{"formula": "orthorhombic Cs2PdS2", "sg": "Cmc21", "case": "biaxially strained by -1.2% in the (100) plane", "xc": "PBEsol", "calculated bandgap energy [eV]": 1.02}
{"formula": "trigonal BaFeSbO6", "sg": "P312", "case": "collinear AFM, moments changing sign from one (10-10) plane to the next", "xc": "HSE06", "calculated bandgap energy [eV]": 2.77}
{"formula": "monoclinic ordered Hf0.25Zr0.75Se3", "sg": "Cm", "case": "+3% uniaxial deformation along [010], cell otherwise fixed", "xc": "r2SCANh", "calculated bandgap energy [eV]": 1.43}
{"formula": "tetragonal Ta4Rh", "sg": "I4/m", "case": "ε_biax = +3% in the (001) plane, all other strains zero", "xc": "PBEsol", "calculated bandgap energy [eV]": 0.00}
{"formula": "rhombohedral SnZn4SSe4", "sg": "R3m", "xc": "HSE06", "calculated bandgap energy [eV]": 0.00}
{"formula": "rhombohedral ordered Ge0.125Si0.875", "sg": "R-3m", "case": "biaxially strained by +1.6% in the (0001) plane", "xc": "PBEsol", "calculated bandgap energy [eV]": 0.00}
{"formula": "triclinic C3H5N9", "sg": "P-1", "case": "biaxially strained by +3% in the (001) plane", "xc": "evGW0@r2SCAN", "calculated bandgap energy [eV]": 6.88}
{"formula": "Ir5Pd", "sg": "P4/mmm", "xc": "BLYP", "calculated bandgap energy [eV]": 0.00}
{"formula": "trigonal Ba2SnTe3", "sg": "P-3m1", "xc": "r2SCAN", "calculated bandgap energy [eV]": 1.67}
{"formula": "monoclinic Ga3BN2As2", "sg": "Pm", "xc": "HISS", "calculated bandgap energy [eV]": 0.00}
{"formula": "WMnFeGa", "sg": "F-43m", "xc": "N12", "calculated bandgap energy [eV]": 0.00}
{"formula": "Ni3Au2AgBi2", "sg": "Amm2", "xc": "OFR2", "calculated bandgap energy [eV]": 0.00}
{"formula": "trigonal TiSnPtSe6", "sg": "P312", "case": "pressurized to 8 GPa", "xc": "SCAN+rVV10", "calculated bandgap energy [eV]": 0.00}
{"formula": "C6H3F3", "sg": "C2/c", "xc": "MS1", "calculated bandgap energy [eV]": 4.88}
{"formula": "trigonal Au5Sn4Bi", "sg": "P3m1", "xc": "BEEF-vdW", "calculated bandgap energy [eV]": 0.00}
{"formula": "monoclinic CdSn2O2I2", "sg": "C2/m", "xc": "DD-r2SCANH", "calculated bandgap energy [eV]": 2.69}
{"formula": "orthorhombic Cd3Be2Se5", "sg": "Imm2", "xc": "LDA", "calculated bandgap energy [eV]": 0.99}
{"formula": "tetragonal BeMn3Te4", "sg": "P-4m2", "case": "+2.25% uniaxial deformation along [110], cell otherwise fixed", "xc": "r2SCAN", "calculated bandgap energy [eV]": 1.68}
{"formula": "hexagonal ordered Ti2Sn0.5Si0.5C", "sg": "P-6m2", "xc": "r2SCAN+D3(BJ)-ATM", "calculated bandgap energy [eV]": 0.00}
{"formula": "tetragonal ordered Si0.5Ge0.5S2", "sg": "I-4", "case": "biaxially strained by -2% in the (100) plane", "xc": "SCAN", "calculated bandgap energy [eV]": 2.83}
{"formula": "tetragonal Ni5GaP", "sg": "P4/mmm", "case": "biaxially strained by -1.6% in the (100) plane", "xc": "HSE06", "calculated bandgap energy [eV]": 0.00}
{"formula": "orthorhombic C2HgN2O2", "sg": "Cmce", "case": "pressurized to 3 GPa", "xc": "CAM-B3LYP", "calculated bandgap energy [eV]": 7.95, "lab value": "C2HgN2O2 (Cmce) at ambient pressure: optical gap 4.4 eV (optical measurement)"}
{"formula": "monoclinic tristrontium tungstate", "sg": "C2/m", "case": "biaxially strained by +1% in the (010) plane", "xc": "r2SCAN0", "calculated bandgap energy [eV]": 5.46}
{"formula": "WC-type niobium nitride", "case": "pressurized to 1.5 GPa", "xc": "HSE06", "calculated bandgap energy [eV]": 0.00, "lab value": "NbN (phase not stated) at ambient pressure: band gap 0 eV (a metal, no gap)"}
{"formula": "trigonal ordered Cd0.75Zn0.25S0.75Te0.25", "sg": "P3m1", "xc": "r2SCAN", "calculated bandgap energy [eV]": 0.18}
{"formula": "tetragonal manganese aluminum", "sg": "P4/mmm", "case": "-1.5% strain applied along the [110] axis", "xc": "PBEsol+SOC", "calculated bandgap energy [eV]": 0.00}
{"formula": "triclinic GaSeTe", "sg": "P1", "xc": "HSE06", "calculated bandgap energy [eV]": 1.20}
{"formula": "trigonal Cs2Li4UO6", "sg": "P-3m1", "xc": "r2SCAN", "calculated bandgap energy [eV]": 2.40}
{"formula": "monoclinic Ba2LaNbO6", "sg": "C2/m", "case": "+1.5% strain applied along the [010] axis", "xc": "B1WC", "calculated bandgap energy [eV]": 4.49}
{"formula": "high-temperature hexagonal barium aluminate", "case": "ε_biax = +2.4% in the (0001) plane, all other strains zero", "xc": "optPBE-vdW", "calculated bandgap energy [eV]": 3.70, "lab value": "unstrained BaAl2O4 (P63): band gap 5.8 eV (approximate)"}
{"formula": "AlIn3Ga4P6Sb2", "sg": "Pm", "xc": "M08-HX", "calculated bandgap energy [eV]": 2.69}
{"formula": "monoclinic Cd3Zn3S2Se4", "sg": "Pm", "case": "biaxially strained by +1.6% in the (001) plane", "xc": "MGGAC", "calculated bandgap energy [eV]": 1.93}